DFT results

With PBE, we obtain for Cr₂PSe₃Br₃ [Cc, #9] a mass density of 4.29 g/cm3, a signed distance to the hull of all other phases (positive above) of 19 meV atom⁻¹ and an E_coh of 3.16 eV/atom.
Calculations on Ti5W3B4N4 [Pmm2] with r2SCAN yield a shear modulus G of 201 GPa and an E of 495 GPa.
Calculations on Hf₄B₄Bi₃ [P3m1, #156] (without spin polarization) with r2SCAN+rVV10 yield a formation energy per atom of -0.61 eV/atom.
Calculations on ZrMn₂Fe₃P₃ [Amm2, #38] with r2SCAN yield a net magnetic moment μ of 0.00 Bohr magnetons per atom.
With HSE06, we obtain for CsIF [I4/mmm, #139] a calculated minimum direct band gap of 2.98 eV.
Calculations on RbScI₃ [P6₃/mmc, #194] with r2SCAN+rVV10 yield a calculated bandgap of 0.09 eV.
In the lab, Zr2Ga (I4/mcm) shows a volume of 20.39 Å³/atom (diffraction). Calculations on Zr₂Ga [I4/mcm, #140] with PBE yield a volume per atom of 20.5 Å³/atom.
Calculations on CaSO4 [Fmm2] (gap: HSE06, wavelength: 589, thickness: 500) with an independent-particle absorption spectrum (r2SCAN, shifted to HSE06's gap) yield a calculated absorption onset relative to the band gap of 0.86 eV, a polarization anisotropy of the absorption onset of 0.05 eV, an optical absorption coefficient α at 589 nm of 0.00 per μm, a theoretical maximum solar cell efficiency for a film 500 nm thick of 0.0 % and an Abbe number V_d of 81.0.
Calculations on Ta₄CoRu₃ [Im-3m, #229] with r2SCAN yield an incompressibility of 254 GPa.
Measurements on CrN (Fm-3m) find a density of 6.14 g/cm³ (fcc) and a cohesive energy of 5.15 eV per atom (rock-salt). Calculations on rocksalt CrN with r2SCAN yield a mass density of 6.17 g/cm3, a signed distance to the hull of all other phases (positive above) of -321 meV atom⁻¹ and an E_coh of 5.00 eV/atom.
Measurements on Cs3Bi2Cl9 (Pnma) find a density of 3.848 g/cm³ (298 K). Calculations on trigonal Cs₃Bi₂Cl₉ with PBE yield a mass density of 3.62 g/cm3, a signed distance to the hull of all other phases (positive above) of -23 meV atom⁻¹ and an E_coh of 2.97 eV/atom.
With PBE, we obtain for Cr₄SiB₄ [Immm, #71] a net magnetic moment μ of 0.00 Bohr magnetons per atom.